Calculated properties

Rb<sub>2</sub>MnCl<sub>5</sub> [P4/mmm, #123] / PBE+U / static permittivity: 8.2
ScPt<sub>2</sub>Sn [Fm-3m, #225] / DFT (PBE) / volume: 18.1 Å³ per atom [experiment: volume 17.28 Å³/atom (diffraction)]
4H-CdI2 [P63mc] / r2SCAN+rVV10 / density: 5.65 g/cm³ / energy above competing phases: -80 meV/atom / cohesive energy: 2.12 eV/atom [experiment: density 5.67 g/cm³; CdI2 (phase not stated): cohesive energy 126.4 kcal/mol (298 K)]
Ba<sub>2</sub>Sr<sub>2</sub>Cu<sub>3</sub>FeO<sub>8</sub> [P-4m2, #115] / DFT (r2SCAN) / largest altermagnetic splitting: 0.27 eV / mean altermagnetic splitting: 0.044 eV
Rb2ThBr6 [Fm-3m] / r2SCAN+rVV10 / net moment: 0.00 μB per atom
Ba<sub>2</sub>Cu<sub>5</sub>O<sub>6</sub>Br<sub>2</sub> [Imm2, #44] / r2SCAN+rVV10 / energy of formation: -1.36 eV per atom
corundum-type rhodium(III) oxide / DFT (r2SCAN) / energy of formation: -0.89 eV per atom [experiment: Rh2O3 (phase not stated): formation enthalpy -383 kJ/mol (298 K)]
HfPH [P6<sub>3</sub>/mmc, #194] / DFT (PBE) / density: 9.16 g/cm³ / energy above competing phases: 11 meV/atom / cohesive energy: 4.91 eV/atom
CrFeB<sub>3</sub> [Cmcm, #63] / DFT (r2SCAN) / density: 5.94 g/cm³ / energy above competing phases: 9 meV/atom / cohesive energy: 5.65 eV/atom / states at Fermi level: 0.30 per eV per atom
VCo<sub>6</sub>Be<sub>16</sub> [Fd-3m, #227], spin-unpolarized / DFT (r2SCAN) / shear modulus: 58.9 GPa / Young's modulus: 157 GPa
LiAg [Pmmn, #59] / DFT (r2SCAN) / density: 5.83 g/cm³ / cohesive energy: 2.36 eV/atom / states at Fermi level: 0.289 per eV per atom [experiment: LiAg (CsCl type, Pm-3m): density 5.99 g/cm³]
NbVO<sub>4</sub> [P2<sub>1</sub>2<sub>1</sub>2<sub>1</sub>, #19] / r2SCAN+rVV10 / net moment: 0.33 μB per atom